[HSE06@PBE] Au2 O3 in Fdd2, No. 43, (010) surface plane, 12.8 Å thick film: calculated direct gap Eg,dir = 1.350 eV
[HSE06@PBE] wurtzite ZnSe, (11-20) surface plane, 8.1 Å thick film: calculated direct gap Eg,dir = 2.994 eV; vs experimental value: bulk ZnSe (wurtzite, P63mc): band gap = 2.8 eV
[DFT-PBEsol] defect stannite ZnIn2Se4, (101) surface plane, 5.1 Å thick film: calculated direct gap Eg,dir = 1.698 eV; vs experimental value: ZnIn2Se4 (I-42m): band gap = 1.82 eV (film, 293 K, optical absorption)
[DFT (LDA)] C5 Hf1 Si4 in I-4, No. 82, (100) surface plane, 14.1 Å thick film (remark: doubtful: the gap is so narrow that the bands may be crossed or inverted): calculated direct gap Eg,dir = 0.269 eV
[DFT-PBEsol] ordered Zr0.5Ti0.5O2 in P21212, No. 18: calculated direct gap Eg,dir = 2.638 eV; vs experimental value: Zr0.5Ti0.5O2 (alloy, Pbcn): band gap = 3.65 eV (diffuse reflectance at room temperature)
[HSE06@PBE] Al1 F4 K1 in I-4m2, No. 119, (100) surface plane, 11.0 Å thick film: calculated direct gap Eg,dir = 8.366 eV
[DFT-HSE06] Ge1 N4 Si2 in P21/m, No. 11, (010) surface plane, 4.4 Å thick film: calculated direct gap Eg,dir = 1.915 eV
[DFT-PBEsol] B1 AlN: calculated direct gap Eg,dir = 5.629 eV; vs experimental value: AlN (F-43m): smallest direct gap = 5.93 eV (film, spectroscopic ellipsometry)
[DFT-HSE06] Zn2SeTe in P3m1: calculated direct gap Eg,dir = 1.512 eV; vs experimental value: ZnSe0.5Te0.5 (alloy, F-43m): band gap = 2.3 eV
[PBE+D3(BJ)] Al1 Ga2 Li3 O6 in C2/m, No. 12, (010) surface plane, 4.3 Å thick film: calculated direct gap Eg,dir = 2.055 eV
[GLLB-SC] ordered Si0.5Ge0.5 in Pnma, No. 62: calculated direct gap Eg,dir = 0.561 eV
[optB88-vdW] F6 Rb2 Si1 in Fm-3m, No. 225, (110) surface plane, 6.1 Å thick film: calculated direct gap Eg,dir = 7.012 eV